Calculated properties

When monoclinic potassium chromite in C2/m (+1% biaxial strain in the (100) plane) is calculated with PBEsol, the V/N is 12 Å^3/atom. As measured, unstrained KCrO2 (R-3m) has a volume of 11.97 Å³/atom (diffraction).
We ran MACE-MPA-0 (machine-learned potential) on MgHgH3F in Amm2 (at 4 GPa) and found that its V/N is 12 Å^3/atom.
When monoclinic Th₃B₂C₃ in P2/m (+2% uniaxial strain along [001]) is calculated with r²SCAN, the V/N is 16 Å^3/atom.
When tetragonal Ge₃S₂Se in I4/mmm is calculated with PET-OMat-S (machine-learned potential), the V/N is 21 Å^3/atom.
When dolomite CaMgC2O6 in R-3 is calculated with PBEsol, the V/N is 11 Å^3/atom. Measurements on it find a volume of 10.65 Å³/atom (diffraction).
We ran CHGNet 0.3.0 (machine-learned potential) on wurtzite lithium fluoride in P6₃mc (+1% biaxial strain in the (11-20) plane) and found that its V/N is 11 Å^3/atom. In experiments on unstrained LiF (Fm-3m), the volume is 8.17 Å³/atom (diffraction).
We ran PBE on hexagonal InAlTe₃ in P6₃/mmc and found that its V/N is 32 Å^3/atom.
We ran rev-vdW-DF2 on In4AlP4As in Imm2 and found that its V/N is 26 Å^3/atom.
We ran optB88-vdW on C40 tantalum digermanide (-1.5% uniaxial strain along [0001]) and found that its V/N is 17 Å^3/atom. Experiment gives unstrained TaGe2 (P6222) a volume of 15.79 Å³/atom (diffraction).
When monoclinic Ga₂Al₂GeO₈ in Cm is calculated with PBE, the V/N is 11 Å^3/atom.
We ran AM05 on cubic MnNiGaSn in F4̄3m and found that its V/N is 15 Å^3/atom.
When hexagonal HfSTe in P6₃mc is calculated with LDA, the V/N is 24 Å^3/atom.
We ran PET-MAD-S 1.6 (machine-learned potential) on trigonal SnSi₃ in P3m1 and found that its V/N is 24 Å^3/atom.
When HfSiO4 in I-4m2 (-1.5% biaxial strain in the (001) plane) is calculated with RPBE, the V/N is 12 Å^3/atom. When unstrained HfSiO4 (I41/amd) is measured, the volume is 10.73 Å³/atom (diffraction).
We ran PBE+D3(BJ) on fluorite calcium fluoride (-1% uniaxial strain along [001]) and found that its V/N is 14 Å^3/atom. In the lab, unstrained CaF2 (Fm-3m) shows a volume of 13.59 Å³/atom (diffraction).
We ran Tersoff (force field) on ZnO in P42/mnm (at 3 GPa) and found that its V/N is 13 Å^3/atom. Experimentally, ZnO (P63mc) at ambient pressure has a volume of 11.90 Å³/atom (293 K, diffraction).
We ran GFN1-xTB (tight binding) on B8N7As in Fmm2 and found that its V/N is 10 Å^3/atom.
When Hg5Se2Te3 in C2 (+3% biaxial strain in the (001) plane) is calculated with SevenNet-0 (machine-learned potential), the V/N is 35 Å^3/atom.
When In4P3N in P-43m is calculated with PBEsol, the V/N is 23 Å^3/atom.
We ran PET-MAD-S 1.6+D3(BJ) (machine-learned potential) on trigonal Hf₂SSe₃ in P3m1 and found that its V/N is 24 Å^3/atom.
We ran rigid-ion Morse (force field) on tetragonal Ba₄CaO₅ in I4/mmm and found that its V/N is 19 Å^3/atom.
When triclinic lithium orthogermanate in P1̄ (+2% biaxial strain in the (001) plane) is calculated with PBEsol, the V/N is 10 Å^3/atom. As measured, unstrained Li4GeO4 (Cmcm) has a volume of 9.60 Å³/atom (diffraction).
We ran LDA on rock-salt BaS in Fm-3m and found that its V/N is 31 Å^3/atom. When BaS (Fm-3m) is measured, the volume is 32.58 Å³/atom (diffraction).
We ran PET-MAD-S 1.6 (machine-learned potential) on monoclinic YScInN₃ in C2/m and found that its V/N is 13 Å^3/atom.